First-principles data

r²SCAN predicts that orthorhombic AlB₂N₃ (space group No. 36) has a m_e* of 0.84 m_e.

DFT-LDA predicts that hexagonal NbSeTe (space group No. 186) (remark: doubtful: it includes the strain energy of another functional's geometry) has a formation enthalpy of -0.66 eV/atom.

HSE06@PBE gives hexagonal H₇ReSr₃ (space group No. 194) (-3% uniaxial strain along [0001]) a calculated minimum direct band gap of 1.840 eV.

GGA-PBEsol gives tetragonal ordered Si₂.₅Ge₁.₅C (space group No. 119) (+2% biaxial strain in the (001) plane) a volume of 16.5 Å³/atom.

PBE+D3(BJ) gives 2H-Se₂W (-2% biaxial strain in the (0001) plane) (remark: without LO-TO splitting) a highest phonon wavenumber at q = 0 (without LO–TO splitting) of 312 1/cm. Measurements on unstrained Se2W (P63/mmc) find a highest zone-centre phonon of 310 cm⁻¹ (resonant Raman scattering).

vdW-DF predicts that rhombohedral AsClMg₂ (space group No. 160) has a volume of 28.6 Å³/atom.

PET-MAD-S 1.6 (machine-learned potential) gives NbRu2Pt (space group Fm-3m) (remark: doubtful: the cell is unstable against strain in DFT) an elastic stiffness constant C11 of 203.6 GPa, an elastic stiffness constant C12 of 265.3 GPa and an elastic stiffness constant C44 of 131.6 GPa.

PBE+U predicts that cubic Al₂Au₆Gd₃ (space group No. 229) has a net magnetic moment μ of 2.07 μB/atom.